DFT (PBEsol) predicts that Y2ZnNi3 (R-3m) (remark: without LO-TO splitting) has a highest-frequency Γ mode without LO–TO splitting of 261 cm⁻¹.

PET-OMat-S (machine-learned potential) gives NiO₂F (C222₁) (remark: without LO-TO splitting) a highest-frequency Γ mode without LO–TO splitting of 1133 cm⁻¹.

DFT (PBEsol) gives intermetallic HfCr₅Ga₂ (P-4m2) (remark: without LO-TO splitting) a highest-frequency Γ mode without LO–TO splitting of 346 cm⁻¹.

MACE-MPA-0 (machine-learned potential) gives ScCuSe2 (P-421m) (remark: without LO-TO splitting) a highest-frequency Γ mode without LO–TO splitting of 230 cm⁻¹.

DFT (PBEsol) gives Zn₇Se₄S₂Te (Cm) (sheared by +3.6% between the [001] and [010] axes) (remark: without LO-TO splitting) a highest-frequency Γ mode without LO–TO splitting of 320 cm⁻¹.

DFT (PBEsol) predicts that In₂BP₃ (I-4m2) (uniaxial strain ε = -3% along [001]) (remark: without LO-TO splitting) has a highest-frequency Γ mode without LO–TO splitting of 600 cm⁻¹.

DFT (PBEsol) gives NbVO5 (Ama2) (+3.6% biaxial strain in the (001) plane, other dimensions held) (remark: without LO-TO splitting) a highest-frequency Γ mode without LO–TO splitting of 998 cm⁻¹.

DFT (PBEsol) predicts that intermetallic Ag₄NiAu (P4/mmm) (remark: without LO-TO splitting) has a highest-frequency Γ mode without LO–TO splitting of 222 cm⁻¹.

r2SCAN meta-GGA gives Zr2MoAu (Fm-3m) (+3% biaxial strain in the (001) plane, other dimensions held) (remark: without LO-TO splitting) a highest-frequency Γ mode without LO–TO splitting of 183 cm⁻¹.

PET-OMat-S+D3(BJ) (machine-learned potential) gives OsO₄ (osmium oxide) (I-42m) (remark: without LO-TO splitting) a highest-frequency Γ mode without LO–TO splitting of 997 cm⁻¹.

HSE12s gives intermetallic Sc₂HfIr₂ (P-3m1) (remark: without LO-TO splitting) a highest-frequency Γ mode without LO–TO splitting of 267 cm⁻¹.

MACE-MPA-0 (machine-learned potential) predicts that TiAlO₃ (titanium aluminum oxide) (R-3) (biaxially strained by -0.5% in the (0001) plane) (remark: without LO-TO splitting) has a highest-frequency Γ mode without LO–TO splitting of 700 cm⁻¹.

r²SCAN+D3(BJ) predicts that VMo₂TaS₈ (vanadium molybdenum tantalum sulfide) (Pmm2) (sheared by +4.5% between the [010] and [100] axes) (remark: without LO-TO splitting) has a highest-frequency Γ mode without LO–TO splitting of 431 cm⁻¹.

r2SCAN meta-GGA predicts that D022 TaNi3 (I4/mmm) (-1.2% biaxial strain in the (100) plane) (remark: without LO-TO splitting) has a highest-frequency Γ mode without LO–TO splitting of 258 cm⁻¹.

HSE06 hybrid DFT gives RhNiCuSi (rhodium nickel copper silicide) (F-43m) (remark: without LO-TO splitting) a highest-frequency Γ mode without LO–TO splitting of 273 cm⁻¹.

r2SCAN meta-GGA gives In₃Al₂P₄Sb (Imm2) (remark: without LO-TO splitting) a highest-frequency Γ mode without LO–TO splitting of 410 cm⁻¹.

DFT (PBEsol) predicts that SrCuAgGeS₃Se (P1) (remark: without LO-TO splitting) has a highest-frequency Γ mode without LO–TO splitting of 382 cm⁻¹.

DFT (PBEsol) gives EuC₂ (europium carbide) (I4/mmm) (biaxially strained by +2% in the (001) plane) (remark: without LO-TO splitting) a highest-frequency Γ mode without LO–TO splitting of 1742 cm⁻¹. In the lab, unstrained EuC2 (C2/c) shows a highest zone-centre phonon of 1837 cm⁻¹ (powder, Raman).

r2SCAN meta-GGA predicts that B2 IrAl (Pm-3m) (+0.75% biaxial strain in the (110) plane) (remark: without LO-TO splitting) has a highest-frequency Γ mode without LO–TO splitting of 298 cm⁻¹.

r2SCAN meta-GGA predicts that FrCdCl₃ (francium cadmium chloride) (P6₃/mmc) (remark: without LO-TO splitting) has a highest-frequency Γ mode without LO–TO splitting of 248 cm⁻¹.

PBEsol+D3(BJ)-ATM predicts that NaBaIrH₆ (sodium barium iridium hydride) (F-43m) (remark: without LO-TO splitting) has a highest-frequency Γ mode without LO–TO splitting of 2017 cm⁻¹.

DFT (PBEsol) gives Ni2AgSb (Fm-3m) (on the lattice of Ni2CuSb) (remark: without LO-TO splitting) a highest-frequency Γ mode without LO–TO splitting of 248 cm⁻¹.

PBEsol0 predicts that BaSr₄N₂Se₂ (C2/m) (remark: without LO-TO splitting) has a highest-frequency Γ mode without LO–TO splitting of 389 cm⁻¹.

DFT (PBEsol) gives roquesite (CuInS₂) (+3% biaxial strain parallel to (001), zero out-of-plane strain) (remark: without LO-TO splitting) a highest-frequency Γ mode without LO–TO splitting of 288 cm⁻¹. When unstrained CuInS2 (I-42d) is measured, the highest zone-centre phonon is 328 cm⁻¹ (infrared spectroscopy).